In experiments on In6WO12 (R-3), the volume is 12.19 Å³/atom (diffraction). Calculations on In6WO12 (R-3) with r2SCAN yield a mean atomic volume of 12.4 Å^3/atom.
With vdW-DF2, we obtain for Rb₃CrO₈ (#121) a largest local magnetic moment (spin contribution) of 1.113 μ_B.
With MACE-MPA-0 (machine-learned potential), we obtain for Pt₅Co₂Sn (#139) an elastic stiffness c44 of 63.21 GPa, a ν_H of 0.364, a longitudinal sound speed in the polycrystalline material of 4.204 km s⁻¹, a speed of sound (shear waves, polycrystal) of 1.946 km s⁻¹ and a θ_D from elastic constants of 263.4 K.
With r2SCAN+rVV10, we obtain for TaSiC₂ (#25) a volumetric mass density of 8.387 g/cc, an average nearest-neighbor distance of 1.821 angstrom, a lattice parameter a of 2.586 angstrom, a length of lattice vector b of 2.887 angstrom, a cell length c of 6.181 angstrom and an average of the 4 shortest interatomic distances from the Ta site of 2.451 angstrom.
With r2SCAN, we obtain for La2NiGa10 (I4/mmm) (+2% biaxial strain in the (100) plane) (remark: doubtful) an energy relative to the unstrained structure of 4.495 meV/atom.
With PBEsol, we obtain for Pd₃Si₄ (#12) (biaxially strained by +2% in the (001) plane) a mean atomic volume of 15.8 Å^3/atom.
With MS-B86bl, we obtain for SrLi₂Pd (#63) (same cell size and shape as SrMg₂Pd) a N(E) within ~0.2 eV of E_F of 0.384 states/eV per atom.
With PBEsol, we obtain for TaPd3 (Pmmn) (on the lattice of TaNi3) a N(E) within ~0.2 eV of E_F of 0.419 states/eV per atom, a G_VRH of 193.3 GPa, a Hill-averaged Young's modulus of 527.1 GPa, a ν_H of 0.363, a longitudinal sound speed in the polycrystalline material of 7.180 km s⁻¹ and a speed of sound (shear waves, polycrystal) of 3.326 km s⁻¹.
Calculations on HfAl₃C₂N₂ (#12) with HSE06 yield a N(E) within ~0.2 eV of E_F of 0.184 states/eV per atom.
With PBEsol, we obtain for Mo3Co3Cu (R3m) (at 4 GPa) a magnetic moment of 0.29 Bohr magnetons per atom.
With PBEsol, we obtain for Fe₃AlGe₂ (#191) (AFM, alternating (0001) planes) a N(E) within ~0.4 eV of E_F of 0.613 states/eV per atom, a largest local magnetic moment (spin contribution) of 1.549 μ_B and an energy difference E − E(FM start) of -9.53 meV per Fe atom.
Calculations on TiMnCoGa (#216) with MACE-MPA-0 (machine-learned potential) yield a heat of formation of -0.38 eV/atom.
Calculations on MgPb₂ZnSe₄ (#82) with DD-r2SCANH yield a computed energy gap of 1.72 eV.
With PBEsol, we obtain for ScSiO (#166) a lowest Γ-point phonon frequency excluding acoustic modes (imaginary reported as negative) of 156.7 1/cm, a strong-absorption onset (α = 10 μm⁻¹) of 1.390 eV, a reflectance R at λ = 589 nm of 37.89 %, a real refractive index (589 nm) of 3.859, an optical constant k at λ = 589 nm of 1.115 and a real refractive index (193 nm) of 1.839.
Calculations on Rb₂ZnGeSe₄ (#132) with r2SCAN yield an effective mass of electrons of 0.55 m_e.
With PET-OMat-S+D3(BJ) (machine-learned potential), we obtain for Rb₅AgAs₂ (#166) a bulk modulus K of 17 GPa.
Calculations on ditantalum pentoxide (#2) (same cell size and shape as V₂O₅) with LMBJ (remark: doubtful) yield a directionally averaged hole effective mass (harmonic mean) of 2.148 m_e.
Calculations on Ti₂CoNiSi₂ (#160) with OFR2 yield a heat of formation of -0.40 eV/atom.
Calculations on Ni₂InCuSn₄ (#164) with r2SCAN yield a N(E) within ~0.2 eV of E_F of 0.405 states/eV per atom, a G_VRH of 40.52 GPa, a Hill-averaged Young's modulus of 105.2 GPa, an elastic stiffness c11 of 140.4 GPa, an elastic stiffness c12 of 67.34 GPa and an elastic stiffness c13 of 53.64 GPa.
Calculations on Cr₂TaNbC₄ (#160) (R3m ordered phase, 30% dissimilar pairs) with PET-OMat-S (machine-learned potential) yield a mean atomic volume of 10.1 Å^3/atom.
With PBEsol, we obtain for CdI₃ (#5) (ε_biax = +2.4% in the (100) plane, all other strains zero) a directionally averaged hole effective mass (harmonic mean) of 1.406 m_e, an optical transition energy (median) of 4.634 eV, an energy relative to the unstrained structure of 1.409 meV/atom and an average in-plane normal stress (+ tensile, − compressive) of 0.239 GPa.
Measurements on CuInS2 (phase not stated) find a band gap of 1.55 eV (single crystal, 4.2 K, A exciton energy plus exciton binding energy, In-rich p-type, photoluminescence). With GW (G₀W₀@HSE06), we obtain for copper indium disulfide (#43) (chemically ordered, I4̄) a computed energy gap of 0.99 eV.
With PET-MAD-S 1.6 (machine-learned potential), we obtain for HgGe₂SnS₄ (#65) a bulk modulus K of 62 GPa.
With GFN1-xTB (tight binding), we obtain for RePd₁₂ (#204) a longitudinal sound speed in the polycrystalline material of 3.995 km s⁻¹, a speed of sound (shear waves, polycrystal) of 1.811 km s⁻¹ and a θ_D from elastic constants of 239.5 K.
With PBEsol+DMFT, we obtain for ZrCo₅NiGe₆ (#35) a largest screened d-shell local moment in the paramagnetic phase of 0.243 μ_B, a largest instantaneous d-shell moment m_inst of 1.419 μ_B and a quasi-particle mass in units of the bare band mass of 1.370.
Calculations on ZnIn₃AsSe₄ (#1) (P1 ordered phase, 50% dissimilar pairs) with DD-RSH-CAM yield a computed energy gap of 1.83 eV.
With HSE06, we obtain for trizinc divanadate (#166) a mean atomic volume of 11.1 Å^3/atom.
With mBEEF, we obtain for gadolinium ditelluride (#129) (uniaxial [001] strain of +1%) a magnetic moment of 2.33 Bohr magnetons per atom.
Calculations on FeC₄O₄ (#72) (uniaxial [100] strain of -1%) with HSE06 yield a computed energy gap of 3.06 eV.
Measurements on TiO2 (P42/mnm) find a = 4.58 Å (rutile) and a density of 4.24 g/cm³ (rutile, specific gravity of mineral). With PBEsol, we obtain for rutile TiO2 (P42/mnm) a lattice parameter a of 4.594 angstrom, a cell length c of 2.943 angstrom, a volumetric mass density of 4.270 g/cc and an average nearest-neighbor distance of 1.944 angstrom.
With rVV10, we obtain for ZrTi₃S₈ (#12) a mean atomic volume of 21.1 Å^3/atom.
With DD-r2SCANH, we obtain for Rb₅AgO₂Se (#123) a computed energy gap of 3.67 eV.